Simulation summary

crystal  symmetry  case  measured  method  remark  result
PdCs₂H₂  Pnnm, No. 58  Pd-site Au, 1 in 6  -  r²SCAN0  -  theoretical width of the largest electronic gap close to EF 2.139 eV; theoretical HOMO-LUMO gap 0.000 eV
SnGe3S2Te2  Pm  Al substituting for Ge (next to 1 S), 1 in 12  -  HSE06 hybrid DFT  -  theoretical width of the largest electronic gap close to EF 0.249 eV; theoretical HOMO-LUMO gap 0.000 eV
GaInS₃  P6₁, No. 169  In-site Hf, 1 in 6  undoped GaInS3 (P61): band gap 2.73 eV (imaging spectroscopic ellipsometry)  HSE06 hybrid DFT  -  theoretical width of the largest electronic gap close to EF 2.386 eV; theoretical HOMO-LUMO gap 0.513 eV; net μ_spin per cell 1 μB; max. atomic spin moment ms 0.360 μB
Bi4Si3O12  I-43d  Mg substituting for Bi, 1 in 8  undoped Bi4Si3O12 (I-43d): optical gap 4.35 eV (single crystal, transmission cut-off wavelength)  r2SCAN meta-GGA  -  theoretical width of the largest electronic gap close to EF 4.634 eV; theoretical HOMO-LUMO gap 0.000 eV
Ni3Se4O10Cl2  C2/m  Ga substituting for Se, 1 in 8  -  HSE06 hybrid DFT  not the ground state  theoretical width of the largest electronic gap close to EF 1.459 eV; theoretical HOMO-LUMO gap 1.087 eV; net μ_spin per cell 11 μB; max. atomic spin moment ms 1.746 μB
BaKSb  P6₃/mmc, No. 194  Ba-site Ca, 1 in 12  -  DFT-LDA  -  theoretical width of the largest electronic gap close to EF 0.201 eV; theoretical HOMO-LUMO gap 0.201 eV
ZnSc₂O₄  R3m, No. 160  -  -  r²SCANh  -  theoretical width of the largest electronic gap close to EF 5.003 eV; theoretical HOMO-LUMO gap 5.003 eV
TiCu₂Rb₂S₄  P4₂/mcm, No. 132  Cu-site Zn, 1 in 8  undoped TiCu2Rb2S4 (P42/mcm): band gap 2.19 eV (optical absorption)  DFT (PBEsol)  doubtful: the moment doesn't fit the electron count, so bands are partly filled on this k-mesh  theoretical width of the largest electronic gap close to EF 1.500 eV; theoretical HOMO-LUMO gap 0.000 eV